DFT results

Within DFT (PBEsol), Ru4Ir5 (space group I4/mmm) is found to have an E$_{f}$ of -0.03 eV per atom.
Within hybrid DFT (HSE06), chalcopyrite CuGaTe2 (space group I-42d) is found to have an average electron effective mass of 0.10 m0.
Within DFT (PBEsol), IrCo$_{4}$ (space group C2/m) is found to have a computed energy band gap of 0.00 eV.
Within DFT (PBEsol), Ti2FeIr2CoAl2 (space group P-4m2) is found to have an E$_{f}$ of -0.82 eV per atom.
Within DFT (LDA), Ta2FeSi2 (space group P4/mbm) (at 4 GPa) is found to have a computed energy band gap of 0.00 eV.
Within hybrid DFT (HSE06), CsLaIn$_{2}$Cl$_{6}$ (space group R3) is found to have a computed energy band gap of 4.42 eV.
LaNi2TaO6 (space group R3) was studied in hybrid DFT (HSE06), where its magnetic moment equals 0.00 μB/atom.
In the lab, unstrained NbTe2 (C2/m) shows a volume of 26.20 Å³/atom (diffraction). Within rVV10, niobium ditelluride (NbTe$_{2}$) (space group P$\bar{6}$m2) (uniaxial strain ∥ [1$\bar{1}$00]: -1%) is found to have an average volume per atom of 27.7 Å³ per atom.
Within DFT (r2SCAN), MnRu2Li (space group R-3m) (at 3 GPa) is found to have a computed energy band gap of 0.00 eV.
Within DFT (PBEsol), BaAgAlGa2 (space group Imm2) (on the lattice of BaAgInGa2) is found to have a computed energy band gap of 0.00 eV.
Ti$_{3}$Nb$_{2}$Mo$_{2}$ (space group C2/m) was studied in DFT (PBEsol), where its elastic-constant Debye temperature T$_{D}$ equals 289.9 K.
Within WC, AuVF$_{6}$ (space group R$\bar{3}$) (remark: doubtful: the cell is unstable against strain in DFT) is found to have a C11 of 12.17 GPa, a C12 of 8.39 GPa, a C13 of 11.22 GPa, a C33 of 33.39 GPa and a C44 of 0.55 GPa.